Calculated properties

DD-r²SCANH run on C29H23OP (Cc), under an applied pressure of 1 GPa finished: calculated bandgap = 5.79 eV
DFT (PBEsol) run on iridium monosilicide (P21/c), ε_biax = -1.2% in the (001) plane finished: atomic volume = 13.5 A^3/atom [measured: unstrained IrSi (Pnma): volume = 13.99 Å³/atom (diffraction)]
DFT (r2SCAN) run on orthorhombic tricopper germanide finished: length of lattice vector a = 4.178 Å, cell length b = 5.237 Å, lattice parameter c = 4.529 Å, mass per unit volume = 8.823 g/cc, mean NN distance = 2.570 Å, smallest first-neighbour distance of germanium = 2.566 Å [measured: a = 4.2 Å (on the paper's own axes)]
WC run on Ge3SSeTe (Cm) finished: atomic volume = 23.2 A^3/atom
hybrid DFT (HSE06) run on beryllium mercury magnesium sulfide (BeHgMgS3) (Imm2) (remark: doubtful: it includes the strain energy of another functional's geometry) finished: formation enthalpy = -0.89 eV/atom
hybrid DFT (HSE06) run on mercury(II) telluride (P63/mmc), under an applied pressure of 1 GPa (remark: doubtful: it relaxed to a cell whose proportions differ from the given one's by over 8%) finished: atomic volume = 34.8 A^3/atom [measured: HgTe (F-43m) at ambient pressure: volume = 34.01 Å³/atom (diffraction)]
DFT (PBEsol) run on intermetallic In4MnPd5 (P4/mmm) (remark: not the ground state) finished: lowest zone-center optical phonon frequency (negative if imaginary) = 47.92 cm^-1
rev-vdW-DF2 run on tungsten selenide (W5Se2) (I4/mmm) finished: atomic volume = 17.4 A^3/atom
DFT (PBEsol) run on SnGePb4 (Cm), at 2 GPa finished: DOS within ~0.2 eV of E_F = 0.200 states/eV per atom
DFT (r2SCAN) run on intermetallic ZrFe2Sn (Fm-3m) finished: bulk modulus B_0 = 187 GPa
hybrid DFT (HSE06) run on CaLa3Se4 (Cmmm) finished: DOS within ~0.2 eV of E_F = 0.387 states/eV per atom
PET-OMat-S (machine-learned potential) run on InGaB5Sb7 (R3m) (remark: without LO-TO splitting) finished: maximum zone-center phonon frequency (no LO-TO splitting) = 576 cm^-1
DFT (PBEsol) run on WCo4NiSi9 (R3m), -1.2% uniaxial strain along [1-100] finished: atomic volume = 12.8 A^3/atom
DFT (r2SCAN) run on magnesium yttrium rhodium silicide (MgYRh2Si2) (P-3m1) finished: DOS within ~0.2 eV of E_F = 0.390 states/eV per atom, isotropic shear modulus μ (Hill approximation) = 66.23 GPa, modulus of elasticity (Hill average) = 168.4 GPa, c11 = 244.5 GPa, c12 = 94.78 GPa, c13 = 65.73 GPa
rev-vdW-DF2 run on C2H3AgClN (P21/m), under an applied pressure of 4.5 GPa (remark: doubtful) finished: hole effective mass m_h* harmonically averaged over directions = 1.583 m₀
rVV10 run on MoNbSeTe3 (P3m1), on the lattice of MoVSeTe3 finished: net magnetization = 0.09 μ_B/atom